CsBaMn2I8 [P-3]
functional: r2SCAN+U+rVV10
volume per atom: 45.5 Å^3/atom

C$_{18}$H$_{24}$N$_2$O$_{10}$S$_2$ [P$\bar{1}$]
functional: r2SCAN+rVV10
volume per atom: 8.8 Å^3/atom

Cs$_2$SrCd$_2$S$_4$ [C2/m]
functional: r2SCAN+rVV10
volume per atom: 29.9 Å^3/atom

La$_5$GaSe$_8$ [I$\bar{4}$]
functional: r2SCAN+rVV10
volume per atom: 26.6 Å^3/atom

CaGdON [P4/mmm]
functional: r2SCAN
volume per atom: 14.7 Å^3/atom

C$_{14}$H$_{12}$N$_2$O$_3$ [P$\bar{1}$]
functional: r2SCAN+rVV10
volume per atom: 8.8 Å^3/atom

AcAlNpO6 [P312]
functional: r2SCAN+U
volume per atom: 14.5 Å^3/atom

VO(SO$_4$) [P$\bar{1}$]
functional: r2SCAN+U
volume per atom: 12.8 Å^3/atom
measured: VO(SO4) (Pnma): volume 11.70 Å³/atom (292 K, diffraction)

LiAgHgBr$_4$ [Imma]
functional: r2SCAN+rVV10
volume per atom: 27.1 Å^3/atom

Cs2PbHgF6 [Fm-3m]
functional: r2SCAN
volume per atom: 20.8 Å^3/atom

AgAu$_7$In$_2$Sb$_2$ [C2/m]
functional: r2SCAN
volume per atom: 21.7 Å^3/atom

ScFe$_6$Ge$_6$ [Cmcm]
functional: r2SCAN
volume per atom: 13.8 Å^3/atom
measured: ScFe6Ge6 (P6/mmm): volume 13.66 Å³/atom (diffraction)

YNiRh$_4$Ga$_2$ [P4/mmm]
functional: r2SCAN
volume per atom: 14.7 Å^3/atom

K$_8$SrPo$_6$ [I$\bar{4}$2m]
functional: r2SCAN+rVV10
volume per atom: 40.2 Å^3/atom

BaSe$_2$O$_5$ [C2/c]
functional: r2SCAN+rVV10
volume per atom: 16.2 Å^3/atom

C$_{11}$H$_{16}$N$_2$O$_3$ [P$\bar{1}$]
functional: r2SCAN+rVV10
volume per atom: 8.1 Å^3/atom